{"formula": "CsCl-type ScZn", "xc": "PET-OMAD-S (machine-learned potential)", "remark": "without LO-TO splitting", "top optical phonon [cm-1]": 202}
{"formula": "orthorhombic WZrTi2N2", "sg": "#38", "xc": "PET-OMAD-S (machine-learned potential)", "remark": "without LO-TO splitting", "top optical phonon [cm-1]": 680}
{"formula": "trigonal CaCd2P2", "sg": "#164", "xc": "DFT (PBEsol)", "remark": "without LO-TO splitting", "top optical phonon [cm-1]": 254}
{"formula": "carobbiite (KF)", "case": "pressurized to 15 GPa", "xc": "AM05", "remark": "without LO-TO splitting", "top optical phonon [cm-1]": 300, "measured": "KF (Fm-3m) at ambient pressure: highest zone-centre phonon 185.8 cm⁻¹"}
{"formula": "rhombohedral KLaO2", "sg": "#166", "xc": "DFT (PBEsol)", "remark": "without LO-TO splitting", "top optical phonon [cm-1]": 413}
{"formula": "B2 MgAg", "case": "pressurized to 15 GPa", "xc": "DFT (PBEsol)", "remark": "without LO-TO splitting", "top optical phonon [cm-1]": 271}
{"formula": "tetragonal TaRuN", "sg": "#129", "xc": "DFT (PBEsol)", "remark": "without LO-TO splitting", "top optical phonon [cm-1]": 583}
{"formula": "c-BN", "case": "pressurized to 16 GPa", "xc": "DFT (PBEsol)", "remark": "without LO-TO splitting", "top optical phonon [cm-1]": 1100, "measured": "BN (F-43m) at ambient pressure: highest zone-centre phonon 1054 cm⁻¹"}
{"formula": "tetragonal YScInN3", "sg": "#107", "xc": "PET-MAD-S 1.6 (machine-learned potential)", "remark": "without LO-TO splitting", "top optical phonon [cm-1]": 587}
{"formula": "trigonal HfNbN", "sg": "#156", "xc": "DFT (PBEsol)", "remark": "without LO-TO splitting", "top optical phonon [cm-1]": 537}
{"formula": "B4 MgSe", "xc": "DFT (PBEsol)", "remark": "without LO-TO splitting", "top optical phonon [cm-1]": 288}
{"formula": "tetragonal NiCuAl2", "sg": "#123", "xc": "DFT (PBEsol)", "remark": "without LO-TO splitting", "top optical phonon [cm-1]": 360}
{"formula": "B2 YMg", "sg": "#221", "xc": "PET-OMAD-S (machine-learned potential)", "remark": "without LO-TO splitting", "top optical phonon [cm-1]": 224}
{"formula": "RuCuTi2", "sg": "P4/mmm", "xc": "MACE-MPA-0 (machine-learned potential)", "remark": "without LO-TO splitting", "top optical phonon [cm-1]": 272}
{"formula": "Cd3SnTe4", "sg": "P4/mmm", "xc": "PET-OMAD-S (machine-learned potential)", "remark": "without LO-TO splitting", "top optical phonon [cm-1]": 127}
{"formula": "CdHgSe2", "sg": "P-4m2", "xc": "DFT (PBEsol)", "remark": "without LO-TO splitting", "top optical phonon [cm-1]": 181}
{"formula": "TiMoCu2", "sg": "Pmmm", "xc": "PET-OMat-S (machine-learned potential)", "remark": "without LO-TO splitting", "top optical phonon [cm-1]": 257}
{"formula": "zinc-blende GaSb", "sg": "F-43m", "case": "-2% biaxial strain in the (001) plane", "xc": "DFT (PBEsol)", "remark": "without LO-TO splitting", "top optical phonon [cm-1]": 227, "measured": "GaSb (F-43m): highest zone-centre phonon 226 cm⁻¹ (by Raman scattering, on a bulk sample)"}
{"formula": "alpha-Mg", "case": "+1.5% (0001) biaxial strain", "xc": "r2SCAN meta-GGA", "remark": "without LO-TO splitting", "top optical phonon [cm-1]": 264, "measured": "unstrained Mg (hcp, P63/mmc): highest zone-centre phonon 241 cm⁻¹ (290 K, Γ3+ mode, from force-constant fit to measured phonon data)"}
{"formula": "rock salt BaS", "xc": "PET-OMAD-S (machine-learned potential)", "remark": "without LO-TO splitting", "top optical phonon [cm-1]": 143, "measured": "highest zone-centre phonon 150 cm⁻¹ (infrared reflection TO mode)"}
{"formula": "rhombohedral B6O", "sg": "#166", "xc": "DFT (PBEsol)", "remark": "without LO-TO splitting", "top optical phonon [cm-1]": 1146}
{"formula": "hcp Ag", "sg": "P63/mmc", "case": "+3% uniaxial strain along [1-100], other dimensions held", "xc": "CHGNet 0.3.0 (machine-learned potential)", "remark": "without LO-TO splitting", "top optical phonon [cm-1]": 114}
{"formula": "delta-TiN", "case": "-3.6% strain applied along the [110] axis", "xc": "SevenNet-0 (machine-learned potential)", "remark": "without LO-TO splitting", "top optical phonon [cm-1]": 545}
{"formula": "cubic TiNi2B", "sg": "#225", "xc": "r2SCAN meta-GGA", "remark": "without LO-TO splitting", "top optical phonon [cm-1]": 318}
{"formula": "CuAl3", "sg": "Pm-3m", "xc": "PET-OMAD-S (machine-learned potential)", "remark": "without LO-TO splitting", "top optical phonon [cm-1]": 328}
{"formula": "tetragonal Zr2Ag", "sg": "#139", "case": "+0.75% (001) biaxial strain", "xc": "PET-OMat-S (machine-learned potential)", "remark": "without LO-TO splitting", "top optical phonon [cm-1]": 195}
{"formula": "B2 ScAg", "case": "+3% strain applied along the [001] axis", "xc": "PET-OMAD-S (machine-learned potential)", "remark": "without LO-TO splitting", "top optical phonon [cm-1]": 171}
{"formula": "Ti2MoAl5", "sg": "P4/mmm", "xc": "r2SCAN meta-GGA", "remark": "without LO-TO splitting", "top optical phonon [cm-1]": 355}
{"formula": "cubic CdO", "sg": "#225", "case": "pressurized to 4 GPa", "xc": "DFT (PBEsol)", "remark": "without LO-TO splitting", "top optical phonon [cm-1]": 282, "measured": "CdO (rocksalt, Fm-3m) at ambient pressure: highest zone-centre phonon 262 cm⁻¹ (infrared measurements)"}
{"formula": "tetragonal ScGaAl2N4", "sg": "#82", "xc": "DFT (PBEsol)", "remark": "without LO-TO splitting", "top optical phonon [cm-1]": 678}
{"formula": "tetragonal InAl2NAs2", "sg": "#119", "case": "+2% (001) biaxial strain", "xc": "DFT (PBEsol)", "remark": "without LO-TO splitting", "top optical phonon [cm-1]": 414}
{"formula": "AlIn2N2P", "sg": "I-4m2", "xc": "SevenNet-0 (machine-learned potential)", "remark": "doubtful: it relaxed to a cell whose proportions differ from the given one's by over 8%; without LO-TO splitting", "top optical phonon [cm-1]": 559}